{"compound": "La2ZnTiO6", "space_group": "#148", "method": "PBEsol+U", "V/N [Å3/atom]": 12, "measured": "La2ZnTiO6 (P21/c): volume = 12.33 Å³/atom (diffraction)"}
{"compound": "KNaCu2TeSe", "space_group": "#12", "method": "PET-OMAD-S+D3(BJ) (machine-learned potential)", "enthalpy of formation [eV/atom]": -0.5}
{"compound": "TiTaP", "space_group": "#59", "method": "HSE06", "mean density of states in a window of roughly ±0.2 eV centred on E_F [states/eV per atom]": 0.372}
{"compound": "In3Ga5Se5S3", "space_group": "#156", "system": "under 2 GPa", "method": "r2SCAN+D3(BJ)", "ΔV/V [%]": -5.575}
{"compound": "MgHgBe2Te4", "space_group": "#156", "system": "in the unit cell of CdHgBe2Te4", "method": "r2SCAN", "computed smallest direct gap [eV]": 1.200}
{"compound": "Zn3SeTe2", "space_group": "#44", "method": "PBEsol", "bulk modulus B [GPa]": 54}
{"compound": "ScZr2HgN", "space_group": "#123", "method": "PBEsol", "V/N [Å3/atom]": 17}
{"compound": "La4AlGa3", "space_group": "Cm", "method": "PBEsol", "average nearest-neighbor distance around Ga (CN = 2) [angstrom]": 2.581, "average nearest-neighbor distance around Al (CN = 2) [angstrom]": 2.575}
{"compound": "L12-ordered Au3Cu", "system": "under biaxial strain of +2% in the (110) plane, other dimensions fixed", "method": "HSE06", "lowest ω_opt(Γ) (< 0 if imaginary) [cm⁻¹]": 73.39}
{"compound": "NbSe2H", "space_group": "R3m", "method": "PET-MAD-S 1.6+D3(BJ) (machine-learned potential)", "enthalpy of formation [eV/atom]": -0.8}
{"compound": "Sc3Au2Sn3", "space_group": "#189", "method": "HSE06", "mean density of states in a window of roughly ±0.2 eV centred on E_F [states/eV per atom]": 0.497}
{"compound": "AlBN2", "space_group": "#156", "system": "[11-20], [1-100] shear strain component = +2.25%", "method": "HSE06+BSE", "real part of the complex refractive index at 589 nm with excitonic effects": 2.283}